Computed values

| compound | space group | system | theory | remark | result | measured |
|---|---|---|---|---|---|---|
| InGaSe2 | P63mc | - | PBE+D3(BJ) | - | mean atomic volume 26.9 A^3/atom | - |
| Mg₂Pt₃Zn | R3̄m, rhombohedral | - | DFT-PBEsol | - | density of states within about 0.2 eV of the Fermi energy 0.419 states/eV per atom | - |
| Nb2O5 | Pmmn | - | DFT (LDA) | - | calculated bandgap energy 2.01 eV | Nb2O5 (Pbam): band gap 3.35 eV (powder, diffuse reflectance) |
| Ta₃V | Cmmm, orthorhombic | on the lattice of Ta3Nb | DFT-PBE | - | average nearest-neighbor distance ⟨dNN⟩ 2.785 Å; average nearest-neighbor distance at the 8-coordinate V site 2.815 Å | - |
| InGa₇Se₄S₄ | Cm, monoclinic | +2% uniaxial strain along [010], other dimensions held | PET-OMAD-S+D3(BJ) (machine-learned potential) | - | elastic strain energy 2.624 meV per atom; applied uniaxial stress (σ > 0 for tension) 1.853 GPa | - |
| MnPtNi₂ | C2/m, monoclinic | - | DFT-PBE | - | mean atomic volume 12.9 A^3/atom | - |
| CoAl | Pmm2, orthorhombic | -2.25% uniaxial strain along [001], other dimensions held | EAM (force field) | doubtful: it relaxed to a cell whose proportions differ from the given one's by over 8% | elastic strain energy 3.319 meV per atom; applied uniaxial stress (σ > 0 for tension) -4.106 GPa | - |
| Pb₂TiSnO₆ | Pmm2, orthorhombic | - | DFT (r2SCAN) | - | directional harmonic mean hole mass ⟨1/mh*⟩⁻¹ 0.594 m_e | - |
| Cs₂AgScCl₆ | Fm3̄m, cubic | - | PBE0 | - | calculated bandgap energy 5.65 eV | - |
| GdFe₄Ga₈ | I4/mmm, tetragonal | - | PBE+U | - | largest single-site spin moment (m_max) 6.960 μB | - |
| Ba₂SrIrO₆ | Fm3̄m, cubic | - | DFT-PBE | not the ground state | density of states within about 0.2 eV of the Fermi energy 0.374 states/eV per atom; degree of spin polarisation around EF 27.91 %; largest single-site spin moment (m_max) 1.215 μB | - |
| Hg₄CdSeTe₄ | I4̄, tetragonal | - | SevenNet-l3i5 (machine-learned potential) | - | minimum optical phonon frequency ω_min at the Γ point (imaginary modes negative) 19.38 1/cm | - |
| ordered In₀.₅Al₀.₅N | R3̄m, rhombohedral | - | MACE-MPA-0 (machine-learned potential) | - | mean atomic volume 10.7 A^3/atom | - |
| TaNb3P4 | R-3m | - | DFT (r2SCAN) | - | density 7.472 g/cm3; average nearest-neighbor distance ⟨dNN⟩ 2.523 Å; a-axis length 3.583 Å; cell parameter along the c axis 34.99 Å; average nearest-neighbor distance at the 6-coordinate P site 2.531 Å | - |
| FeNbO₄ | Cmmm, orthorhombic | - | SCAN | not the ground state; doubtful: it includes the strain energy of another functional's geometry | formation energy from the elements -2.30 eV/atom | - |
| Sc₃Al₂BN₆ | Cm, monoclinic | - | PET-OMAD-S (machine-learned potential) | - | minimum optical phonon frequency ω_min at the Γ point (imaginary modes negative) -481.4 1/cm | - |
| NaHHf₂O₅ | Cm, monoclinic | - | DFT (r2SCAN) | - | calculated bandgap energy 3.49 eV | - |
| Sn2STe | Cm | -1% uniaxial strain along [100] | hybrid DFT (HSE06) | - | calculated bandgap energy 0.00 eV | - |
| Rb₂ScAgCl₆ | P4/mmm, tetragonal | - | PET-OMat-S (machine-learned potential) | - | minimum optical phonon frequency ω_min at the Γ point (imaginary modes negative) -35.62 1/cm | - |
| Ag2GaAlS4 | I-4 | - | HSE06@PBE | - | calculated minimum vertical band gap 2.525 eV | - |
| CuCo₂ | P3̄m1, trigonal | - | DFT-PBEsol | - | minimum optical phonon frequency ω_min at the Γ point (imaginary modes negative) 105.8 1/cm | - |
| ordered Ga₀.₅Sc₀.₅N | C2/m, monoclinic | - | revPBE | - | formation energy from the elements -0.76 eV/atom | - |
| LiAu6Cd | P4/mmm | - | LAK | - | calculated bandgap energy 0.00 eV | - |
| CoF2 | P42/mnm | +1.6% biaxial strain in the (001) plane | DFT-PBEsol | - | net magnetization 1.00 μ_B/atom | - |